Calculated properties

According to r²SCAN, AgCuZnSiTe3Se [P1] has a hole effective mass (harmonic mean over directions) of 0.248 m_e, a highest Γ-point phonon frequency of the simulation cell of 349.5 cm^-1 and an AgCuZnSiSe<sub>4</sub>–AgCuZnSiTe<sub>4</sub> mixing energy (I-4 endmembers as reference) of 10.69 meV per atom.
At the GGA-PBEsol level, Al<sub>4</sub>P<sub>3</sub>As [R-3m, no. 166] shows an electronic DOS in a window of about ±0.2 eV centered on the Fermi energy of 0.301 states/eV per atom, a shear modulus (VRH average) of 53.20 GPa, a VRH-averaged elastic modulus E of 136.0 GPa, an elastic stiffness coefficient c<sub>11</sub> of 170.8 GPa, an elastic stiffness coefficient c<sub>12</sub> of 64.22 GPa and an elastic stiffness coefficient c<sub>13</sub> of 73.11 GPa.
According to GGA-PBEsol, SnCu<sub>2</sub>Te<sub>3</sub> [Imm2, no. 44] ((001) in-plane biaxial strain of -1.6%) has an electronic DOS in a window of about ±0.2 eV centered on the Fermi energy of 0.167 states/eV per atom, a strain energy E<sub>s</sub> of 2.794 meV per atom and an average in-plane stress (tensile positive) of -1.009 GPa.
According to HSE, ZnMg<sub>3</sub>Se<sub>2</sub>Te<sub>2</sub> [R3m, no. 160] (remark: without LO-TO splitting) has a maximum zone-center phonon frequency (no LO-TO splitting) of 316 cm^-1.
According to r²SCAN, CsClF<sub>6</sub> [R-3m, no. 166] (-2% uniaxial strain parallel to [11-20]) has a minimum optical phonon frequency ω<sub>min</sub> at the Γ point (imaginary modes negative) of 42.89 cm^-1, an ε<sub>∞</sub> (isotropic average) of 2.329 and a long-wavelength index of refraction (isotropic average) of 1.526.
According to PET-MAD-S 1.6 (machine-learned potential), CuNaF<sub>2</sub> [P6<sub>3</sub>/mmc, no. 194] has a formation energy of -1.97 eV per atom.
According to GGA-PBEsol, CdSrSbH [P3m1, no. 156] has a minimum optical phonon frequency ω<sub>min</sub> at the Γ point (imaginary modes negative) of 94.57 cm^-1.
According to GGA-PBEsol, SnY<sub>2</sub>CaO<sub>6</sub> [R3, no. 146] ((10-10) in-plane biaxial strain of +1.5%) has an average volume per atom of 14.0 Å³/atom.
At the HSE level, Mo<sub>2</sub>HfTi<sub>2</sub> [R-3m, no. 166] shows an electronic DOS in a window of about ±0.2 eV centered on the Fermi energy of 0.631 states/eV per atom.
At the HSE level, VAlO<sub>4</sub> [P2/c, no. 13] shows a formation energy of -2.62 eV per atom.
At the SCAN level, AuIn<sub>3</sub>Sb<sub>4</sub> [I-42m, no. 121] (lattice parameters set to In<sub>3</sub>GaSb<sub>4</sub> values) shows an electronic DOS in a window of about ±0.2 eV centered on the Fermi energy of 0.562 states/eV per atom.
According to TM, GaIrFeHf [F-43m, no. 216] has a formation energy of -0.63 eV per atom.
At the r²SCAN level, Mg2Zn2CdS2Te3 [Cm] shows a CBM effective mass of 0.18 m_e.
According to r2SCAN+rVV10, CaMnBrCl5 [P1] has a volumetric mass density of 2.769 g/cm³, a mean nearest-neighbour distance of 2.355 angstrom, a cell length a of 6.108 angstrom, a lattice parameter b of 6.475 angstrom, a c of 6.560 angstrom and a mean nearest-neighbour distance of Cl of 2.286 angstrom.
At the AK13 level, AlScY<sub>4</sub>N<sub>6</sub> [C2/m, no. 12] shows an ε<sub>∞</sub> (isotropic average) of 8.026 and a long-wavelength index of refraction (isotropic average) of 2.833.
As measured, NaSe (P-62m) has a formation enthalpy of -46.4 kcal/mol, or -1.01 eV/atom (298 K). At the r2SCAN+D3(BJ) level, NaSe [Immm, no. 71] (remark: doubtful: it includes the strain energy of another functional's geometry) shows a formation energy of -0.95 eV per atom.
According to r²SCAN, Al<sub>3</sub>PAsSb [C222<sub>1</sub>, no. 20] (under an applied pressure of 3 GPa) has a cell length a of 5.712 angstrom, a lattice parameter b of 17.02 angstrom, a c of 5.701 angstrom, a volumetric mass density of 3.698 g/cm³, a mean nearest-neighbour distance of 2.414 angstrom and a distance from arsenic to the closest atom in its first coordination shell of 2.442 angstrom.
At the optB88-vdW+SOC level, ZnRhRuV [F-43m, no. 216] shows an electronic DOS in a window of about ±0.2 eV centered on the Fermi energy of 0.294 states/eV per atom.
Measurements on unstrained CeO2 (Fm-3m) find an electronic permittivity of 5.31 (single crystal, transmissivity and reflectivity) and a refractive index of 2.33. According to r²SCAN, fluorite CeO<sub>2</sub> (strained +3% in shear between [001] and [110]) has a minimum optical phonon frequency ω<sub>min</sub> at the Γ point (imaginary modes negative) of 261.1 cm^-1, an ε<sub>∞</sub> (isotropic average) of 6.918 and a long-wavelength index of refraction (isotropic average) of 2.630.
At the optB88-vdW level, Pt<sub>8</sub>Ti [I4/mmm, no. 139] shows a calculated band-gap energy of 0.00 eV.
According to r²SCAN, ZnCd<sub>2</sub>BeTe<sub>4</sub> [R3m, no. 160] (remark: doubtful) has a c-axis lattice thermal conductivity at 300 K of 2.727 W/(m K).
At the GGA-PBEsol level, BiRb<sub>2</sub>SbO<sub>4</sub> [C2, no. 5] (+3% uniaxial strain parallel to [100]) shows an ε(0) of 11.4.
According to GGA-PBEsol, CdMg<sub>2</sub>BeTe<sub>4</sub> [P-42m, no. 111] has an average volume per atom of 30.4 Å³/atom.
According to r²SCAN, MgCdSSe [R3m, no. 160] ((0001) in-plane biaxial strain of -1.5%) (remark: without LO-TO splitting) has a maximum zone-center phonon frequency (no LO-TO splitting) of 371 cm^-1.
At the HSE level, LiRhTe2 [R-3m] shows a volumetric mass density of 6.659 g/cm³, a mean nearest-neighbour distance of 2.756 angstrom, a cell length a of 3.970 angstrom, a c of 20.01 angstrom and an average nearest-neighbor distance at the 6-coordinate Li site of 3.024 angstrom.
Measurements on unstrained CaMoO4 (I41/a) find a band gap of 3.87 eV (powder, optical band gap). At the RS-DDH level, scheelite-type CaMoO4 [I41/a] (-1% biaxial strain in the (001) plane) shows a calculated lowest direct bandgap of 5.783 eV.
At the r²SCAN level, SnPbSSe [P2/m, no. 10] ((010) in-plane biaxial strain of +1.6%) shows a strain energy E<sub>s</sub> of 3.913 meV per atom and an average in-plane stress (tensile positive) of 1.480 GPa.
According to r²SCAN, AgTiSc [P4/nmm, no. 129] has a volumetric mass density of 5.794 g/cm³, a mean nearest-neighbour distance of 2.890 angstrom, a cell length a of 3.073 angstrom, a c of 12.18 angstrom and an average nearest-neighbor distance at the 13-coordinate Ag site of 3.033 angstrom.
At the GGA-PBEsol level, Al<sub>6</sub>NP<sub>2</sub>As<sub>3</sub> [P3m1, no. 156] shows a minimum optical phonon frequency ω<sub>min</sub> at the Γ point (imaginary modes negative) of 46.82 cm^-1.
According to GGA-PBEsol, Al<sub>3</sub>Cu<sub>2</sub> [P-3m1, no. 164] (lattice parameters set to Ru<sub>2</sub>Al<sub>3</sub> values) has a minimum optical phonon frequency ω<sub>min</sub> at the Γ point (imaginary modes negative) of 106.8 cm^-1.
According to PET-OMAD-S (machine-learned potential), AlP [Cmc2<sub>1</sub>, no. 36] has a shear modulus (VRH average) of 40.25 GPa, a VRH-averaged elastic modulus E of 103.8 GPa, a highest Γ-point phonon frequency of the simulation cell of 431.9 cm^-1, a Poisson's ratio (Hill) of 0.290, a longitudinal sound speed in the polycrystalline material of 7.606 km s⁻¹ and a transverse acoustic velocity v<sub>T</sub> in polycrystalline form of 4.139 km s⁻¹.
According to r²SCAN, LaCa<sub>4</sub>B<sub>3</sub>O<sub>10</sub> [Cm, no. 8] (remark: without LO-TO splitting) has a maximum zone-center phonon frequency (no LO-TO splitting) of 1342 cm^-1.